Calculations on KSr$_{2}$SbTe$_{4}$ (R$\bar{3}$m) with r2SCAN+rVV10 yield a volume per atom of 37.0 Å³ per atom.
With r2SCAN+rVV10, we obtain for Rb2S5 (C2) a volume per atom of 30.2 Å³ per atom. Experiment gives Rb2S5 (P212121) a volume of 28.90 Å³/atom (diffraction).
With r²SCAN, we obtain for MgSb$_{2}$ (P$\bar{3}$m1) a volume per atom of 27.5 Å³ per atom.
With r²SCAN, we obtain for MgRhCd (I4mm) a volume per atom of 16.9 Å³ per atom.